[HSE06] orthorhombic La3RhO7 (lanthanum rhodium oxide) (space group Cmcm): formation energy from the elements = -2.63 eV atom⁻¹
[BEEF-vdW] monoclinic Au4Cu5Zn intermetallic (space group C2/m) (remark: doubtful: it includes the strain energy of another functional's geometry): formation energy from the elements = -0.03 eV atom⁻¹
[rSCAN] rhombohedral KRuO3 (potassium ruthenium oxide) (space group R-3m) (remark: doubtful: it includes the strain energy of another functional's geometry): formation energy from the elements = -1.36 eV atom⁻¹
[HSE06] tetragonal Fe4Al3 intermetallic (space group I4/mmm) (remark: doubtful: it includes the strain energy of another functional's geometry): formation energy from the elements = -0.15 eV atom⁻¹
[PBEsol] monoclinic GaAl3As2Sb2 (space group Cm): formation energy from the elements = -0.23 eV atom⁻¹
[HSE06] Sc2BiSe (space group R-3m) (remark: doubtful: it includes the strain energy of another functional's geometry): formation energy from the elements = -1.27 eV atom⁻¹
[AM05] rhombohedral Rb5CuBiSb (rubidium copper bismuth antimonide) (space group R3m): formation energy from the elements = -0.33 eV atom⁻¹
[PET-OMat-S+D3(BJ) (machine-learned potential)] monoclinic In2Al2BAs3P2 (space group Cm): formation energy from the elements = -0.16 eV atom⁻¹
[PBEsol] monoclinic Cd2Hg4S3Se3 (space group Cm): formation energy from the elements = -0.31 eV atom⁻¹
[WC] monoclinic Ta2NbSbO10 (space group Pm) (remark: doubtful: it includes the strain energy of another functional's geometry): formation energy from the elements = -2.30 eV atom⁻¹
[r2SCAN] cubic VCrFe2 intermetallic (space group F-43m) (remark: doubtful): formation energy from the elements = 0.13 eV atom⁻¹
[HSE06] tetragonal ThCuAsO (space group P4/nmm) (remark: doubtful: it includes the strain energy of another functional's geometry): formation energy from the elements = -2.11 eV atom⁻¹
[PBEsol] orthorhombic barium zirconium oxide (space group Imma): formation energy from the elements = -3.43 eV atom⁻¹; vs measured: BaZrO3 (Pm-3m): formation enthalpy = -1780 kJ/mol (298 K, Barin's thermochemical tables)
[r2SCAN+rVV10] cubic Fe3Ge (iron germanide) (space group Fm-3m) (remark: doubtful: it includes the strain energy of another functional's geometry): formation energy from the elements = -0.04 eV atom⁻¹
[rVV10] MgPt3O8 (space group R-3m): formation energy from the elements = -0.92 eV atom⁻¹
[PBEsol] orthorhombic calcium pyroantimonate (space group Imma): formation energy from the elements = -2.26 eV atom⁻¹
[PBEsol] monoclinic Zr4Si5Ge3 (space group Cm): formation energy from the elements = -0.72 eV atom⁻¹
[AM05] trigonal Pt2NiTe6 (platinum nickel telluride) (space group P-31m): formation energy from the elements = -0.21 eV atom⁻¹
[MS1] monoclinic RbNaZnS2 (rubidium sodium zinc sulfide) (space group C2/c) (remark: doubtful: it includes the strain energy of another functional's geometry): formation energy from the elements = -1.09 eV atom⁻¹
[MACE-MPA-0 (machine-learned potential)] ScPd5Ag2 (space group I4/mmm): formation energy from the elements = -0.45 eV atom⁻¹
[PBEsol] tetragonal TiTaNb intermetallic (space group I4mm): formation energy from the elements = 0.05 eV atom⁻¹
[LDA] ZrV2O7 (space group Pa-3) (remark: doubtful: it includes the strain energy of another functional's geometry): formation energy from the elements = -2.95 eV atom⁻¹
[PBEsol] tetragonal BaNi2SnSb (barium nickel tin antimonide) (space group P4/nmm): formation energy from the elements = -0.51 eV atom⁻¹
[HSE06] rhombohedral Sc4CoPd2Zn intermetallic (space group R-3m) (remark: doubtful: it includes the strain energy of another functional's geometry): formation energy from the elements = -0.63 eV atom⁻¹